Computed values

LDA run on WMo2O8 in C2/m, no. 12 finished: electronic density of states near the Fermi level (within about 0.4 eV) = 0.271 states/eV per atom
HSE06@PBE run on Ba2SrHf3O9 in P4/mmm, no. 123, at 4.5 GPa finished: calculated band gap = 5.4 eV
LDA run on NbMo2Se2Te4 in P3m1, no. 156 finished: volume per atom = 24 Å³/atom
PBEsol run on Y6Ga2O in Fm-3m, no. 225 finished: volume per atom = 23 Å³/atom
vdW-DF run on Zn4Bi2O in I4/mmm, no. 139 finished: electronic density of states near the Fermi level (within about 0.2 eV) = 0.289 states/eV per atom
mBEEF run on Cd4HgS4Te in Cm, no. 8 (remark: doubtful) finished: orientationally averaged effective hole mass (harmonic average) = 0.510 m₀
optPBE-vdW run on β-manganese monoboride finished: electronic density of states near the Fermi level (within about 0.2 eV) = 0.609 states/eV per atom, spin polarization ratio near the Fermi energy = 30.99 %, maximum spin magnetic moment on a single atom = 1.818 μB
r2SCAN run on barium disilicide in P6/mmm, no. 191 finished: a-axis length = 4.118 Å, cell length c = 5.116 Å, volumetric mass density = 4.277 g cm⁻³, ⟨dNN⟩ = 2.749 Å [observed: a = 4.39, c = 4.83 Å (diffraction); BaSi2 (orthorhombic BaSi2 type, Pnma): density = 3.68 g/cm³]
HSE06 run on Hf2N2Se in P63/mmc finished: calculated band gap = 1.4 eV
PBEsol run on FeNiAs in P-62m, no. 189 (remark: not the ground state) finished: formation energy from the elements = -0.2 eV per atom
HSEsol+SOC run on Pt5PbP in P4/mmm, no. 123, +1.2% biaxial strain in the (110) plane finished: calculated band gap = 0.0 eV
HSE06 run on FeS6F2 in P-1, no. 2, spins alternating (100) planes finished: maximum spin magnetic moment on a single atom = 3.664 μB
PBEsol run on Sr2HgAsSb in Cmc2_1, no. 36, +0.5% biaxial strain in the (001) plane finished: strain energy per atom = 0.317 meV per atom, half-trace of the in-plane stress tensor (compression negative) = 0.416 GPa
r²SCAN+D3(BJ) run on V2MoS8 in Cmm2, no. 35, at 0.5 GPa finished: a-axis length = 4.356 Å, cell length b = 22.23 Å, cell length c = 5.713 Å, volumetric mass density = 2.727 g cm⁻³, ⟨dNN⟩ = 2.143 Å, smallest first-neighbour distance of sulfur = 2.005 Å
r2SCAN run on CsCrS2 in Immm, no. 71, spins alternating (001) planes finished: electronic density of states near the Fermi level (within about 0.4 eV) = 0.419 states/eV per atom, maximum spin magnetic moment on a single atom = 3.014 μB, total energy with respect to the ferromagnetically initialized calculation = 2.17 meV per Cr atom
r2SCAN run on BaSr3Cd4Bi4S2 in Amm2 finished: volumetric mass density = 6.443 g cm⁻³, ⟨dNN⟩ = 2.886 Å, a-axis length = 7.219 Å, cell length b = 7.222 Å, cell length c = 17.30 Å, average of the 2 shortest interatomic distances from the Cd site = 2.554 Å